Calculated properties

Formula, Space group, Case, expt., Theory, Remark, Result
PdPtTa6, P4/mmm, -, -, RPBE, -, DOS near E_F (about ±0.2 eV) 0.957 states/eV per atom
KI, Fm-3m, -, volume = 44.09 Å³/atom (diffraction), WC, -, mean atomic volume 43.6 Å³/atom
InSc3N4, Cmmm, -, -, r²SCANh, -, calculated minimum direct band gap 1.797 eV
NiCoFe, Imm2, uniaxially strained by +1% along [010], -, GGA-PBEsol, -, mean atomic volume 10.7 Å³/atom
NbAs, I41md, -, volume = 17.39 Å³/atom (diffraction), LDA, -, mean atomic volume 16.9 Å³/atom
Ge5SiN8, R-3m, -, -, PW91, -, calculated E_gap 2.11 eV
wurtzite AlSb, -, -, AlSb (F-43m): band gap = 1.6 eV (300 K), GLLB-SC, -, calculated E_gap 1.92 eV
Mo7WN8, P3m1, -, -, GGA-PBEsol, doubtful: it includes the strain energy of another functional's geometry, ΔE_f -0.61 eV per atom
CuZnMg, Imma, uniaxially strained by +3.6% along [100], -, SevenNet-l3i5 (machine-learned potential), -, mean atomic volume 15.6 Å³/atom
MoNbTi2O8, C2/m, -3% biaxial strain in the (010) plane, -, GGA-PBEsol, -, maximum distance from O to its first-shell neighbors 2.032 angstrom; lattice strain Δd/d_0 of the (010) planes 3.408 %
ZnCd2MgS4, P3m1, (0001) plane strained biaxially by +0.5%, -, GGA-PBEsol, -, strain-induced change in total energy 0.258 meV/atom; average in-plane stress (tensile positive) 0.516 GPa
SnTaSe4, P-3m1, -, -, vdW-DF, doubtful, DOS near E_F (about ±0.4 eV) 0.551 states/eV per atom